When the (010) surface of CoCuSi2 in Pmc21 (11.5 Å film) is calculated with GGA-PBE, the density of states within about 0.2 eV of the Fermi level is 0.504 states/eV per atom.

We ran PET-OMAD-S (machine-learned potential) on Al4C2Si in R-3m (remark: without LO-TO splitting) and found that its highest zone-center phonon frequency is 833 cm-1.

We ran GGA-PBE on tantalum tetratelluride in P4/mcc and found that its shear modulus (Hill average) is 19.88 GPa, its Young's modulus (Hill average) is 49.58 GPa, its elastic constant C11 is 66.76 GPa, its elastic constant C12 is 19.12 GPa, its elastic constant C13 is 8.88 GPa and its elastic constant C33 is 87.29 GPa.

When a neutral Se vacancy in a sheet of Zr3S4Se2 (27-atom cell) is calculated with HSE06 (remark: doubtful), the ionization energy is 5.13 eV.

We ran GGA-PBE on the copper diphosphide (001) surface in P21/c (13.9 Å thick film) and found that its surface energy is 1.13 J/m2.

When an Al substitutional on Zn (site 4 of 4) in ordered Mg0.125Cd0.125Zn0.75O in Cm (5.56% Al doping) is calculated with LDA, the theoretical widest gap near the Fermi level is 0.755 eV and the theoretical gap between filled and empty levels is 0.000 eV.

We ran GGA-PBE on a two-dimensional crystal of MoSeTe in P63mc (N = 2 layers) and found that its theoretical band gap is 0.74 eV.

When IrPd3 in Pm-3m is calculated with PET-OMat-S (machine-learned potential), the shear modulus (Hill average) is 72.46 GPa, the Young's modulus (Hill average) is 193.0 GPa, the highest zone-centre vibration of the computed cell is 215.1 cm⁻¹, the energy of mixing from Pd and Ir in the Fm-3m structure is 125.7 meV/atom, the Poisson's ratio (Hill average) is 0.332 and the longitudinal speed of sound in a polycrystal is 4.507 km/s.

When a neutral Th interstitial in Th3Al2 in P4/mbm (30-atom host supercell) is calculated with GGA-PBEsol, the density of states within about 0.4 eV of the Fermi level is 1.052 states/eV per atom.

Experimentally, IrSi (Pnma) has a = 5.558, b = 3.211, c = 6.273 Å (diffraction, on the paper's own axes) and a density of 13.067 g/cm³ (MnP type, X-ray density). We ran GGA-PBE on MnP-type iridium monosilicide in Pnma and found that its lattice constant a is 5.570 Å, its lattice constant b is 3.269 Å, its lattice constant c is 6.308 Å, its density is 12.74 g/cm³, its mean distance to the nearest neighbour is 2.422 Å and its shortest distance between two atoms is 2.422 Å.

When the Cd3SSeTe (010) surface in Imm2 (11.1 Å thick film) is calculated with HSE06@PBE, the ionization energy is 5.89 eV.

When WTeMoO9 in Amm2 is calculated with PET-OMAD-S (machine-learned potential), the volume is 14.0 Å³/atom.

We ran GGA-PBEsol on the ordered Mo0.5W0.5Si2 (100) surface in Cmmm (9.0 Å thick film) and found that its mean distance to the nearest neighbour is 2.529 Å, its distance between the film's outermost nuclei is 6.824 Å and its shortest distance between two atoms is 2.501 Å.

We ran GGA-PBEsol on a neutral vacant N site in MAX-phase Ti2AlN (32-atom host supercell) and found that its mean outward shift of the defect site's first shell of neighbours is 0.055 Å and its largest shift of a host atom is 0.056 Å.

When rhombohedral K2Sn2O3 is calculated with HSE06, the theoretical widest gap near the Fermi level is 2.131 eV and the theoretical gap between filled and empty levels is 2.131 eV.

We ran GGA-PBEsol on a neutral Ga-on-Al antisite defect in ordered Ga0.5Al0.5N in R-3m (32-atom cell, μi = μi(pure element)) and found that its formation energy is 2.51 eV.

We ran rigid-ion Morse (force field) on Ba3Zr2SnO9 in P-3m1 and found that its shear modulus (Hill average) is 98.55 GPa, its Young's modulus (Hill average) is 247.8 GPa, its highest zone-centre vibration of the computed cell is 896.9 cm⁻¹, its energy of mixing from BaSnO3 and BaZrO3 in the Pm-3m structure is -0.200 meV/atom, its Poisson's ratio (Hill average) is 0.257 and its longitudinal speed of sound in a polycrystal is 6.791 km/s.

When AlN (P63mc) is measured, the volume is 10.43 Å³/atom (diffraction). When aluminum nitride in F-43m is calculated with MACE-MPA-0 (machine-learned potential), the volume is 10.7 Å³/atom.

When V substituting for Re (next to 3 As, 3 Re and 3 S) in Re4As6S3 in R3m (1 in 8) is calculated with GGA-PBEsol, the density of states within about 0.4 eV of the Fermi level is 0.297 states/eV per atom.

Measurements on CuSO4 (Pnma) find a volume of 11.36 Å³/atom (diffraction). When copper sulphate in Cmcm is calculated with GGA-PBEsol, the volume is 11.0 Å³/atom.

When ordered Sc0.5In0.5N in Cm is calculated with optB86b-vdW, the hole mass (harmonic mean over directions) is 0.721 m_e.

We ran WC on Pb4SnSe4Te in R3m (remark: doubtful: it includes the strain energy of another functional's geometry) and found that its formation energy is -0.55 eV/atom.

When a two-dimensional crystal of FeCoO4 in P2/m (N = 2 layers) is calculated with PBE+D3(BJ), the density of states within about 0.2 eV of the Fermi level is 0.601 states/eV per atom, the spin polarisation near the Fermi level is -87.98 % and the largest spin moment on one atom is 2.037 μB.

When the NaCuSe (100) surface in P4/nmm (6.0 Å thick film) is calculated with GGA-PBEsol, the ionization energy is 3.48 eV.